Formula & Symmetry & System & Theory & Remark & Theoretical lowest direct bandgap [eV] & measured \\
\hline
Mg$_{2}$GeZnO$_{4}$ & Pmm2 & - & RS-DDH & - & 3.892 & - \\
ordered AlP$_{0.5}$As$_{0.5}$ & P$\bar{4}$m2 & +1.2% uniaxial strain along [001] & GLLB-SC & - & 2.482 & - \\
LaGeN$_{2}$F & Cmcm & -2.4% uniaxial strain along [100] & evGW0@r2SCAN & - & 3.007 & - \\
ordered Sn$_{0.25}$Si$_{0.25}$Ge$_{0.5}$ & P3m1 & - & DFT-HSE06 & - & 0.224 & - \\
ordered Ga$_{0.75}$Al$_{0.25}$P & P3m1 & on the lattice of Ga3AlAs4 & r2SCAN0 & - & 2.768 & - \\
wurtzite ZnTe & P63mc & at 0.5 GPa & DFT (LDA) & - & 1.413 & ZnTe (P63mc): band gap = 2.3 eV (nanostructure, micro-photoluminescence of single nanowires at room temperature) \\
Sc$_{2}$FeRuIn$_{2}$ & Amm2 & - & DFT-HSE06 & - & 0.927 & - \\
Sn$_{3}$SeS$_{5}$ & R3 & - & GLLB-SC & - & 2.483 & - \\
ordered Mg$_{0.4}$Hg$_{0.2}$Zn$_{0.4}$O & R3m & at 3 GPa & DFT-PBEsol & doubtful: the gap is so narrow that the bands may be crossed or inverted & 0.017 & - \\
4H-zinc monosulfide & P6$_{3}$mc & +3.6% biaxial strain in the (0001) plane, other dimensions held & DFT-HSE06 & - & 3.103 & unstrained ZnS (4H, P63mc): band gap = 3.85 eV \\
GaAl$_{6}$P$_{7}$ & I$\bar{4}$m2 & - & HSEsol & - & 2.228 & - \\
CsKZrF$_{6}$ & P312 & - & DFT-HSE06 & - & 8.877 & - \\
Li$_{3}$AuSe$_{2}$ & R$\bar{3}$c & - & DFT-HSE06 & - & 3.278 & - \\
Sr$_{4}$Cl$_{3}$FAt$_{4}$ & I$\bar{4}$2m & - & DD-r2SCANH & - & 5.233 & - \\
ordered Ga$_{0.75}$Al$_{0.25}$P$_{0.25}$As$_{0.75}$ & Pmm2 & +0.5% biaxial strain in the (001) plane & DFT-HSE06 & - & 1.897 & - \\
LiZrPdAl & F$\bar{4}$3m & - & DFT-r2SCAN & - & 1.267 & - \\